* CuInOS [Pmm2, No. 25], at the lattice parameters of NaInOS: WC D(E) averaged from about 0.2 eV below to about 0.2 eV above EF 0.283 states/eV per atom, avg. Fermi velocity vF 2.550 10⁵ m/s
* ordered Hf₀.₅Ti₀.₅O₂ [P4/mmm, No. 123], at the lattice parameters of HfZrO₄: PBEsol calculated bandgap 1.22 eV [expt.: Hf0.5Ti0.5O2 (orthorhombic, Pbcn): optical gap = 3.42 eV (film, annealed, indirect allowed transition, XPS Hf:Ti 0.38:0.62, optical absorption)]
* Ge3N4 [P31c], +2% biaxial strain in the (0001) plane: HSE06@PBE calculated minimum direct energy gap 3.237 eV
* Y₂Zr₃Al₃ [Amm2, No. 38], (010) biaxial strain, ε∥ = +2%, ε⊥ = 0: MACE-MPA-0 (machine-learned potential) (remark: doubtful: it relaxed to a cell whose proportions differ from the given one's by over 8%) strain-induced change in total energy 6.867 meV per atom, mean biaxial stress (tension positive) 2.366 GPa
* NbAs [I4₁md, No. 109], at the lattice parameters of NbP: PBEsol min. optical phonon freq. at Γ (imag. as negative) 161.8 cm^-1
* MnO [I-4m2, No. 119]: CHGNet 0.3.0 (machine-learned potential) (remark: doubtful) volume 14.1 Å3/atom [expt.: MnO (Fm-3m): volume = 10.96 Å³/atom (diffraction)]
* InCu₃O₂ [R-3m, No. 166]: PBE volume 16.6 Å3/atom
* ordered Sn₀.₅Ge₀.₂₅Si₀.₂₅ [Pmm2, No. 25]: revTPSS (remark: doubtful) D(E) averaged from about 0.2 eV below to about 0.2 eV above EF 0.061 states/eV per atom